We ran PET-OMat-S (machine-learned potential) on cadmium cyanamide (CdCN2) (space group I-4m2) and found that its energy of formation is 0.0 eV per atom.
We ran DFT-HSE06 on V3MoSi2 (space group Cmmm) and found that its lowest optical phonon at the zone centre (negative if imaginary) is 169.4 cm⁻¹.
When Sc4InB2S (space group P-6m2) is calculated with HISS, the density of states within about 0.2 eV of the Fermi level is 0.410 states/eV per atom.
When SrYAuS3 (space group Cmcm) is calculated with DFT-PBEsol (remark: without LO-TO splitting), the top optical phonon is 304 cm⁻¹.
When Sc3SiC (space group Pm-3m) is calculated with DFT-r2SCAN, the density of states within about 0.4 eV of the Fermi level is 0.424 states/eV per atom.
When Cd3Zn3S2Te4 (space group P3m1) (+1.12% [1-100]/[0001] shear strain) is calculated with PET-OMAD-S (machine-learned potential), the energy relative to the unstrained cell is 0.180 meV/atom and the shear stress is 0.184 GPa.
When MoPt3Zn2 (space group P4/mmm) is calculated with DFT-PBEsol, the density of states within about 0.4 eV of the Fermi level is 0.440 states/eV per atom.
We ran HSE12s+SOC on Mg3Ir2RhAl3 (space group P-62m) and found that its density of states within about 0.2 eV of the Fermi level is 0.313 states/eV per atom.
When aluminum monoxycarbide (Al2CO) (space group I-42d) is calculated with PBEsol on HSE06 bands + spin-orbit coupling, the electron mobility at 300 K (mean over directions) is 379.9 cm²/(V s), the electron mobility at 300 K (in the basal plane) is 388.0 cm²/(V s), the electron mobility at 300 K (along c) is 363.7 cm²/(V s), the hole mobility at 300 K (mean over directions) is 25.62 cm²/(V s), the hole mobility at 300 K (in the basal plane) is 21.80 cm²/(V s) and the hole mobility at 300 K (along c) is 33.27 cm²/(V s).
When B3P2Sb (space group P-4m2) is calculated with DFT-HSE06, the theoretical band gap is 0.8 eV.
When CuGaI4 (space group I-4) (at 2 GPa) is calculated with DFT-PBEsol, the theoretical smallest direct gap is 1.490 eV.
When TaO2H (space group R3m) is calculated with rVV10, the volume is 10 Å³ per atom.
When Ba2HfPtO6 (space group Fm-3m) is calculated with r2SCAN+D3(BJ)-ATM, the mean electronic relative permittivity is 5.402, the long-wavelength refractive index (mean over directions) is 2.324 and the birefringence (extraordinary less ordinary index) is 0.000.
We ran mBEEF on CsNaS (space group R-3m) and found that its volume is 35 Å³ per atom. In experiments on CsNaS (P4/nmm), the volume is 30.43 Å³/atom (diffraction).
When MnCo2Pb3 (space group Cmmm) is calculated with DFT-PBEsol, the net moment is 0.7 μB per atom.
When Hf2SiGeO8 (space group C222) is calculated with DFT-r2SCAN, the density is 6.912 g/cm³, the mean distance to the nearest neighbour is 1.857 Å, the lattice constant a is 5.330 Å, the lattice constant b is 9.900 Å, the lattice constant c is 5.333 Å and the mean distance from the Si site to its 6 nearest neighbours is 1.830 Å.
We ran HSE06+D3(BJ) on LiHgBr3 (space group C2/m) (+0.5% biaxial strain in the (001) plane) (remark: without LO-TO splitting) and found that its top optical phonon is 291 cm⁻¹.
When NbVMn2 (space group Fm-3m) is calculated with PBEsol+SOC, the density of states within about 0.2 eV of the Fermi level is 0.396 states/eV per atom.
We ran PBEsol on HSE06 bands + spin-orbit coupling on AlSiCN (space group P3m1) (remark: doubtful) and found that its hole mobility at 300 K (along c) is 22.42 cm²/(V s).
We ran DFT-HSE06 on CsCdBi (space group P4/nmm) and found that its volume is 40 Å³ per atom.
When MgNi2Al (space group P4/mmm) (+0.75% uniaxial strain along [110]) is calculated with DFT-HSE06, the density of states within about 0.2 eV of the Fermi level is 0.254 states/eV per atom, the mean Fermi velocity is 10.29 10⁵ m/s, the energy relative to the unstrained cell is 0.433 meV/atom and the uniaxial stress, positive in tension is 1.563 GPa.
When Ag2RuBr6 (space group R-3) is calculated with r2SCAN+rVV10, the largest spin moment on one atom is 1.145 μB.
When TaNbAs2 (space group Pc) is calculated with DFT-r2SCAN, the highest zone-centre vibration of the computed cell is 287.0 cm⁻¹ and the energy of mixing from TaAs and NbAs in the I41md structure is -1.725 meV/atom.
When Pd4CuGaAs (space group P4/mmm) is calculated with HISS+SOC (remark: doubtful), the density of states within about 0.2 eV of the Fermi level is 0.398 states/eV per atom.